DFT results

Calculations on Co4Zn (space group I4/m) with PBEsol+DMFT yield a max. long-lived d moment (PM state) of 0.821 μB, a max. d-shell μ$_{inst}$ of 1.595 μB and a quasiparticle mass renormalisation of 2.459.

Measurements on ZnTe (P63mc) find a band gap of 2.3 eV (nanostructure, micro-photoluminescence of single nanowires at room temperature). With HSE06, we obtain for wurtzite ZnTe (space group P6$_3$mc) a calculated band gap of 2.19 eV.

Calculations on Y2Ag2TeSSe2 (space group Cm) with TASK yield a hole eff. mass (directional harmonic avg.) of 0.475 m0.

Calculations on L12 Fe$_3$Ge (under uniaxial strain of -1% in the [111] direction) with PBEsol yield a lowest zone-center optical phonon frequency (negative if imaginary) of 174.7 1/cm.

Calculations on HfSnS$_2$Te$_2$ (space group P3m1) (under uniaxial strain of +1% in the [11$\bar{2}$0] direction) with rVV10 yield a calculated band gap of 0.00 eV.

With r2SCAN, we obtain for BeNaAgSiSe$_4$ (space group I$\bar{4}$) (under uniaxial strain of -2.4% in the [110] direction) (remark: without LO-TO splitting) a maximum zone-center phonon frequency (no LO-TO splitting) of 492 1/cm.

In experiments on unstrained GaAs (F-43m), the volume is 22.59 Å³/atom (diffraction). With BEEF-vdW, we obtain for SC16 GaAs (+2.25% biaxial strain parallel to (111)) an average volume per atom of 23.2 Å3/atom.

With r2SCAN, we obtain for AlB$_4$N$_5$ (space group R3m) (-1% biaxial strain parallel to (0001)) (remark: without LO-TO splitting) a maximum zone-center phonon frequency (no LO-TO splitting) of 1273 1/cm.

With r2SCAN+D3(BJ)+SOC, we obtain for Na4RaP2 (space group R-3m) (-2% uniaxial strain along [1-100]) a calculated band gap of 1.27 eV.

With PBEsol, we obtain for SrPdO3 (space group P63mc) a compression modulus of 70 GPa.

With optB86b-vdW, we obtain for wolframite InTaO4 (space group P2/c) (+1% biaxial strain in the (001) plane, other dimensions held) a calculated band gap of 3.57 eV.

Calculations on VNi (space group Cmmm) (on the lattice of VRh) with SevenNet-l3i5 (machine-learned potential) (remark: without LO-TO splitting) yield a maximum zone-center phonon frequency (no LO-TO splitting) of 208 1/cm.

With PET-MAD-S 1.6+D3(BJ) (machine-learned potential), we obtain for stannite-type Cu$_2$HgSiTe$_4$ (+1% biaxial strain parallel to (110)) an average volume per atom of 27.9 Å3/atom.

Experiment gives PbTiO3 (macedonite, P4mm) a formation enthalpy of -1198.7 kJ/mol (298.15 K). With PBEsol, we obtain for PbTiO$_3$ (space group P2$_1$/m) a ΔH$_f$ of -2.36 eV per atom.

Calculations on In2SnPb (space group F222) with PBEsol+D3(BJ) (remark: doubtful: it includes the strain energy of another functional's geometry) yield a ΔE$_{mix}$ vs. I41/amd InSn and I41/amd InPb of 5.399 meV atom⁻¹.

With HSE06, we obtain for CsKPdH$_2$ (space group R3m) (keeping the CsRbPdH$_2$ lattice) a calculated band gap of 2.57 eV.